Calculated properties

Q: What does rev-vdW-DF2 give for Bi3Se4 (space group R-3m, no. 166) ((0001) biaxial strain, ε = -1%)?
A: The density of states within about 0.2 eV of the Fermi level is 0.439 states/eV per atom, the energy relative to the unstrained cell is 1.247 meV/atom and the mean in-plane stress, positive in tension is -0.609 GPa.

Q: What does TM give for Ba2O6TiW (space group Fm-3m, no. 225)?
A: The density of states within about 0.2 eV of the Fermi level is 0.301 states/eV per atom.

Q: What does LDA give for AsCCd2Cr4 (space group P-3m1, no. 164) (remark: not the ground state; doubtful)?
A: The density of states within about 0.2 eV of the Fermi level is 1.009 states/eV per atom.

Q: What does PBEsol give for Au3Ca2In2Pd (space group P3m1, no. 156) ((0001) biaxial strain, ε = +2%)?
A: The density of states within about 0.2 eV of the Fermi level is 0.472 states/eV per atom, the energy relative to the unstrained cell is 8.221 meV/atom and the mean in-plane stress, positive in tension is 3.029 GPa.

Task: estimate the r2SCAN result for CoNi4Sr (space group P-6m2, no. 187) (with the lattice vectors of SrPtNi4).
Answer: density of states within about 0.2 eV of the Fermi level 1.194 states/eV per atom, spin polarisation near the Fermi level -77.48 % and largest spin moment on one atom 2.024 μB

Task: estimate the r2SCAN result for Lu4NO3 (space group Pm-3m, no. 221) (with the lattice vectors of Sc4NO3).
Answer: density of states within about 0.2 eV of the Fermi level 0.231 states/eV per atom, shear modulus (Hill average) 163.8 GPa, Young's modulus (Hill average) 422.4 GPa, elastic constant C11 758.9 GPa, elastic constant C12 121.8 GPa and elastic constant C44 101.4 GPa

Q: What does vdW-DF2 give for CaPt3Sc2 (space group P4/mmm, no. 123)?
A: The density of states within about 0.2 eV of the Fermi level is 0.553 states/eV per atom.

Task: estimate the vdW-DF3-opt1 result for MoNbTe6W (space group P3m1, no. 156).
Answer: density of states within about 0.2 eV of the Fermi level 0.378 states/eV per atom

In experiments on Cu4Ti3 (I4/mmm), the ordered moment is 0.17 μB (single crystal, for Ti, 5 K, single-crystal neutron diffraction).
Task: estimate the r2SCAN result for Cu4Ti3 (space group I4/mmm, no. 139).
Answer: density of states within about 0.2 eV of the Fermi level 0.381 states/eV per atom, spin polarisation near the Fermi level -8.60 % and largest spin moment on one atom 0.397 μB

Task: estimate the rSCAN result for Al4N3P (space group Amm2, no. 38).
Answer: density of states within about 0.2 eV of the Fermi level 0.025 states/eV per atom

Q: What does r2SCAN give for LaRuCrSi2 (space group I-4m2)?
A: The density of states within about 0.2 eV of the Fermi level is 0.437 states/eV per atom, the spin polarisation near the Fermi level is -1.51 %, the largest spin moment on one atom is 2.808 μB and the orbital moment of the most magnetic element is 0.006 μB.

Task: estimate the r2SCAN result for Sr2ZrPt3Sb4 (space group P-4m2) (+2.4% biaxial strain in the (001) plane).
Answer: density of states within about 0.2 eV of the Fermi level 0.406 states/eV per atom and mean in-plane stress, positive in tension 2.119 GPa

Task: estimate the r2SCAN result for Hf2NiSbTi4 (space group Pm, no. 6) ((100) biaxial strain, ε = -0.8%).
Answer: density of states within about 0.2 eV of the Fermi level 0.879 states/eV per atom, energy relative to the unstrained cell 1.783 meV/atom and mean in-plane stress, positive in tension -2.092 GPa

Q: What does r2SCAN give for InNiY (space group C2/m, no. 12)?
A: The density of states within about 0.2 eV of the Fermi level is 0.608 states/eV per atom, the shear modulus (Hill average) is 36.03 GPa, the Young's modulus (Hill average) is 94.16 GPa, the Poisson's ratio (Hill average) is 0.306, the longitudinal speed of sound in a polycrystal is 4.290 km/s and the transverse speed of sound in a polycrystal is 2.266 km/s.

Q: What does AM05+U+SOC give for CuLaSi (space group P4/nmm, no. 129)?
A: The density of states within about 0.2 eV of the Fermi level is 0.646 states/eV per atom.

Task: estimate the r2SCAN result for CuPdZr2 (space group P4/mmm, no. 123) (+1% [110] uniaxial strain).
Answer: density of states within about 0.2 eV of the Fermi level 1.036 states/eV per atom, mean Fermi velocity 3.348 10⁵ m/s, energy relative to the unstrained cell 0.489 meV/atom and uniaxial stress, positive in tension 0.779 GPa

Q: What does r²SCAN-L give for Ta2W3 (space group R-3m, no. 166) (-4.5% [0001] uniaxial strain)?
A: The density of states within about 0.2 eV of the Fermi level is 0.541 states/eV per atom, the energy relative to the unstrained cell is 34.70 meV/atom and the uniaxial stress, positive in tension is -16.31 GPa.

Task: estimate the PBEsol result for AgCuMg3Y3Zn (space group P-6, no. 174).
Answer: density of states within about 0.2 eV of the Fermi level 0.892 states/eV per atom

Q: What does OFR2 give for cobalt disilicide (CoSi2) (space group C2/m, no. 12)?
A: The density of states within about 0.2 eV of the Fermi level is 0.413 states/eV per atom and the energy relative to the I4/mcm structure is -25.71 meV/atom.

Q: What does SG4 give for B2Ta3 (space group P4/mbm, no. 127)?
A: The density of states within about 0.2 eV of the Fermi level is 0.261 states/eV per atom.

Q: What does AM05 give for In (space group I4/mmm) (+2% uniaxial strain along [001])?
A: The density of states within about 0.2 eV of the Fermi level is 0.428 states/eV per atom and the mean Fermi velocity is 15.47 10⁵ m/s.

Task: estimate the HSE12s result for Mg4PtRh (space group Cmmm, no. 65).
Answer: density of states within about 0.2 eV of the Fermi level 0.190 states/eV per atom

Q: What does AM05 give for FePt4Zn (space group P4/mmm) (-3% biaxial strain in the (001) plane)?
A: The density of states within about 0.2 eV of the Fermi level is 0.603 states/eV per atom, the spin polarisation near the Fermi level is -14.51 % and the largest spin moment on one atom is 2.870 μB.

Task: estimate the PBEsol result for FeIr4La2Pb3 (space group P-4m2, no. 115).
Answer: density of states within about 0.2 eV of the Fermi level 0.790 states/eV per atom, spin polarisation near the Fermi level -30.86 %, shear modulus (Hill average) 21.86 GPa, Young's modulus (Hill average) 62.03 GPa, elastic constant C11 144.7 GPa and elastic constant C12 108.2 GPa